Computed values

cubic niobium nitride by r²SCAN → K$_{0}$ 326 GPa [experimental value: bulk modulus = 292 GPa (single crystal, from measured single-crystal elastic constants)]
cubic lead dihydride (PbH$_{2}$) in Fm$\bar{3}$m by DFT-LDA → average Fermi velocity 7.149 10⁵ m/s
goethite (HFeO$_{2}$), +1.5% biaxial strain in the (001) plane by CHGNet 0.3.0 (machine-learned potential) (remark: not the ground state) → E(ε) − E(0) 2.325 meV atom⁻¹, average in-plane stress (tensile positive) 2.663 GPa
tetragonal NbPdGe in P4/nmm by PET-MAD-S 1.6 (machine-learned potential) → volume 16.6 Å3/atom
Na2BiSbO6 in R3, +1% biaxial strain in the (0001) plane, other dimensions held by PBE+D3 → calculated bandgap 1.61 eV
rocksalt hafnium carbide by GGA-PBE → VRH Poisson's ratio 0.198, aggregate compressional wave velocity V$_{P}$ 6.223 km s⁻¹, shear sound speed (polycrystalline) 3.820 km s⁻¹, Debye temperature derived from elastic moduli 539.1 K [experimental value: Poisson's ratio = 0.18 (298 K), Debye temperature = 549 K (NaCl type, calorimetric)]
tetragonal RuNiCo$_{2}$ in P4/mmm by PET-OMat-S (machine-learned potential) (remark: without LO-TO splitting) → highest Γ-point phonon frequency 231 cm^-1
SmB5P in P4mm by GGA-PBE → cell length a 4.238 Å, c lattice constant 4.536 Å, ρ 4.798 g/cm3, mean distance to the closest neighbouring atom 1.864 Å
LiMn2O3 in C2/c, +3% biaxial strain in the (100) plane by GGA-PBEsol (remark: not the ground state) → magnetization M 1.38 μB/atom
tetragonal niobium oxytrichloride (NbOCl$_{3}$) in P$\bar{4}$2$_{1}$m, +1.2% uniaxial strain along [100] by r2SCAN+D3(BJ) → volume 23.0 Å3/atom [experimental value: unstrained NbOCl3 (P-421m): volume = 23.43 Å³/atom (diffraction)]
orthorhombic rubidium trisulfide (Rb$_{2}$S$_{3}$) in Cmc2$_{1}$, on the lattice of Cs2S3 by HSE06@PBE → calculated bandgap 2.38 eV
SnSi in F-43m, -4.5% biaxial strain in the (111) plane, other dimensions held by PET-MAD-S 1.6+D3(BJ) (machine-learned potential) → E(ε) − E(0) 53.96 meV atom⁻¹, average in-plane stress (tensile positive) -7.889 GPa